{"compound": "layered perovskite Nb₂Sr₂O₇", "space_group": "Cmc2₁", "method": "BLYP", "V/N [Å³/atom]": 15, "observed": "volume = 13.58 Å³/atom (diffraction)"}
{"compound": "PrB₆", "space_group": "Pm3̄m", "method": "r²SCAN+rVV10", "E_f [eV/atom]": -0.6}
{"compound": "enargite-type Cu₃PS₄", "method": "AM05", "lattice parameter a [angstrom]": 7.182, "lattice parameter b [angstrom]": 6.250, "lattice parameter c [angstrom]": 5.996, "observed": "a = 7.282, b = 6.339, c = 6.075 Å (diffraction, on the paper's own axes)"}
{"compound": "Ru₄LaSb₁₂", "space_group": "Im3̄", "method": "B3LYP", "V/N [Å³/atom]": 25}
{"compound": "polydymite (Ni₃S₄)", "method": "r2SCAN", "V/N [Å³/atom]": 15, "observed": "volume = 15.10 Å³/atom (diffraction)"}
{"compound": "Pb₅Ge₃O₁₁", "space_group": "P3", "method": "r²SCAN0", "elastic stiffness c33 [GPa]": 84.2, "elastic stiffness c44 [GPa]": 21.4, "elastic stiffness c66 [GPa]": 22.5, "observed": "C33 = 94.2 GPa (298 K, ultrasonic), C44 = 22.3 GPa (298 K, ultrasonic), C66 = 21.1 GPa (298 K, ultrasonic)"}
{"compound": "FeB-type TiSi", "space_group": "Pnma", "method": "vdW-DF2", "lattice parameter a [angstrom]": 6.686, "lattice parameter b [angstrom]": 3.682, "lattice parameter c [angstrom]": 5.070, "observed": "a = 6.55, b = 3.64, c = 4.99 Å (published cell of synthetic TiSi, on the paper's own axes)"}
{"compound": "Sn₃ZnCs₂Se₈", "space_group": "P2₁2₁2₁", "method": "HSE06+D3", "calculated direct gap Eg^dir [eV]": 1.96, "observed": "band gap = 2.12 eV (orthorhombic)"}
{"compound": "NaCl-type TmTe", "system": "explicit 4f valence electrons", "method": "HSE06", "lattice parameter a [angstrom]": 6.413, "observed": "a = 6.35 Å (NaCl structure)"}
{"compound": "CdEuGeSe₄", "space_group": "Ama2", "method": "BEEF-vdW", "lattice parameter a [angstrom]": 10.952, "lattice parameter b [angstrom]": 10.866, "lattice parameter c [angstrom]": 6.823, "observed": "a = 10.752, b = 10.627, c = 6.674 Å (293 K, X-ray diffraction, on the paper's own axes)"}
{"compound": "RuO2", "space_group": "P42/mnm", "method": "r²SCANh", "Ru spin moment [Bohr magnetons]": 1.03}
{"compound": "Fe3C-type Pd₃Si", "method": "PET-OMat (a learned potential that was trained on PBE), at its own relaxed structure and not DFT's", "V/N [Å³/atom]": 15}